Simulation summary

the tetragonal SrYCoO$_{4}$(100) surface [#107] (slab thickness = 9.2 Å) was studied in r2SCAN+rVV10, where its workfunction equals 3.3 eV.

the hexagonal Re$_{3}$N(11$\bar{2}$0) surface [#187] (slab thickness = 8.4 Å) was studied in DFT (PBEsol), where its mean nearest-neighbour distance equals 2.192 Å, its film thickness measured between the outermost atomic centers equals 6.966 Å and its smallest interatomic separation equals 1.966 Å.

Within r2SCAN+D3(BJ), a sheet of TiPt2S2Se4 [Cm] (2 layers) (remark: doubtful) is found to have an E$_{vac}$ − E$_{CBM}$ of 5.3 eV.

Within AM05, Mo$_{Mn}$ in L10 MnGa (biaxial ε$_{∥}$ = +1.5% on (001), 25% Mo) is found to have a D(E) averaged from about 0.4 eV below to about 0.4 eV above E$_{F}$ of 0.584 states/eV per atom, a spin polarization near E$_{F}$ of -13.60 %, a net spin magnetisation per cell of 8.737 μB and a largest local magnetic moment (spin contribution) of 2.769 μB.

An ultrathin sheet of monoclinic WMoS$_{3}$Se [#8] (2L) was studied in DFT-LDA, where its m$_{e}$* equals 0.41 m_e.

The (110) surface of MoRuSi [F-43m] (10.2 Å film) was studied in r2SCAN meta-GGA, where its workfunction equals 4.4 eV.

Within DFT (PBE), the rock-salt lanthanum monoselenide(001) surface [#225] (slab thickness = 12.2 Å) is found to have a D(E) averaged from about 0.2 eV below to about 0.2 eV above E$_{F}$ of 0.661 states/eV per atom.

An ultrathin sheet of monoclinic VSn$_{2}$S$_{6}$ [#12] (2L) was studied in DFT-LDA, where its net magnetization equals 0.1 μB per atom.

tetragonal KCoMnAs$_{2}$ [#119] was studied in DFT-LDA, where its net magnetization equals 0.3 μB per atom.

Within PET-OMAD-S (machine-learned potential), B substituting for Si (site 5 of 11) in PbSi11 [P3m1] (1 in 44) is found to have an energy of substitution of 0.5 eV.

Within DFT (PBE), a neutral N vacancy in willemite-II Si3N4 [I-43d] (28-atom cell) is found to have an average nearest-neighbor outward relaxation at the defect site of -0.053 Å and a largest host-atom relaxation distance of 0.078 Å.

tetragonal Nb$_{2}$Cr$_{2}$CN [#99] was studied in r2SCAN meta-GGA, where its formation energy from the elements equals -0.6 eV/atom.

Within rSCAN, a thin film exposing the (001) face of aluminium (Al) (thickness ~10 Å, Ni replacing the outermost Al atoms) is found to have a workfunction of 4.5 eV.

Within PET-OMat-S (machine-learned potential), monoclinic GaAl$_{5}$P$_{6}$ [#12] is found to have a formation energy from the elements of -0.3 eV/atom.

A neutral Hf vacancy in rock-salt HfN [Fm-3m] (32-atom cell) was studied in DFT (PBEsol), where its D(E) averaged from about 0.4 eV below to about 0.4 eV above E$_{F}$ equals 0.281 states/eV per atom.

In experiments on AlN (P63mc), the band gap is 5.9 eV. Within HSE06 hybrid DFT, wurtzite AlN [P63mc] is found to have a theoretical max. energy gap near E$_{F}$ of 5.635 eV and a theoretical E$_{LUMO}$ − E$_{HOMO}$ of 5.635 eV.

A thin film exposing the (10$\bar{1}$0) face of niobium(III) nitride (NbN) (thickness ~10 Å, Ta replacing the outermost Nb atoms) was studied in DFT (PBEsol), where its workfunction equals 4.1 eV.

the hexagonal WTiSi$_{2}$(010) surface [#187] (slab thickness = 8.9 Å) was studied in DFT (PBE), where its D(E) averaged from about 0.2 eV below to about 0.2 eV above E$_{F}$ equals 0.787 states/eV per atom.

Within HSE06 hybrid DFT, cubic Y$_{4}$P$_{2}$Se$_{3}$ [#215] is found to have a theoretical band gap of 0.9 eV.

Within DFT (PBEsol), rhombohedral CoCuSi$_{4}$ [#166] (remark: doubtful: it includes the strain energy of another functional's geometry) is found to have a formation energy from the elements of -0.2 eV/atom.

The (11-20) surface of Cd2PI [P3m1] (4.3 Å film) was studied in PET-MAD-S 1.6 (machine-learned potential), where its specific surface energy equals 0.2 J/m2.

Within r2SCAN meta-GGA, a neutral Ga vacancy (next to 2 As and 2 Sb) in InGa3Sb3As [Amm2] (32-atom cell) is found to have an average nearest-neighbor outward relaxation at the defect site of -0.126 Å and a largest host-atom relaxation distance of 0.265 Å.

HfZrV2H8 [R-3m] was studied in PET-OMat-S (machine-learned potential), where its C$_{44}$ equals 23.63 GPa and its highest Gamma-point phonon wavenumber of the calculated cell equals 1369 1/cm.

Experiment gives FeNi3 (Pm-3m) a volume of 11.14 Å³/atom (diffraction). L12 FeNi$_{3}$ was studied in EAM (force field), where its V/N equals 11 Å3/atom.